Simulation summary

According to SevenNet-0 (machine-learned potential), monoclinic InAlO₃ (space group #8) has a volume of 11.8 Å³ per atom.
According to PBE, MoReS2Te2 (space group Imm2) has a volume of 22.4 Å³ per atom.
According to MACE-MPA-0 (machine-learned potential), monoclinic ordered Cd₀.₂₅Mg₀.₅Zn₀.₂₅O (space group #6) has a volume of 13.3 Å³ per atom.
At the r2SCAN level, trigonal ordered Hg₀.₅Zn₀.₅Se₀.₅Te₀.₅ (space group #156) shows a volume of 28.9 Å³ per atom.
At the MACE-MPA-0 (machine-learned potential) level, BaHf3O6 (space group R3m) shows a volume of 13.7 Å³ per atom.
At the MACE-MPA-0 (machine-learned potential) level, rhombohedral Li₂IrReO₆ (space group #148) shows a volume of 10.3 Å³ per atom.
According to PBEsol, Ca4Se3O (space group Pm-3m) has a volume of 23.0 Å³ per atom.
At the SCAN level, hexagonal CsTiBr₃ (space group #194) (remark: doubtful) shows a volume of 31.7 Å³ per atom. Experimentally, it has a volume of 32.27 Å³/atom (diffraction).
According to PBEsol, AuPb2Sn2 (space group Aea2) has a volume of 27.0 Å³ per atom.
At the PET-OMat-S (machine-learned potential) level, tetragonal RuPd₂NiGe₂ (space group #115) shows a volume of 14.7 Å³ per atom.
At the MACE-MPA-0 (machine-learned potential) level, tetragonal Tl₂Te₅ (space group #87) shows a volume of 35.1 Å³ per atom.
At the MACE-MPA-0+D3(BJ) (machine-learned potential) level, tetragonal ordered ZrGe₀.₅Si₀.₅O₄ (space group #82) shows a volume of 10.4 Å³ per atom.
At the PBEsol level, monoclinic ordered Mg₀.₇₅Zn₀.₂₅O (space group #12) shows a volume of 9.4 Å³ per atom.
According to PBE+D3(BJ), monoclinic In₆Se₅S (space group #8) has a volume of 28.5 Å³ per atom.
According to r2SCAN, rhombohedral ordered InAl₀.₅Ga₀.₅O₃ (space group #146) has a volume of 10.6 Å³ per atom.
According to PET-OMat-S (machine-learned potential), monoclinic LiPSe₂ (space group #12) has a volume of 21.6 Å³ per atom.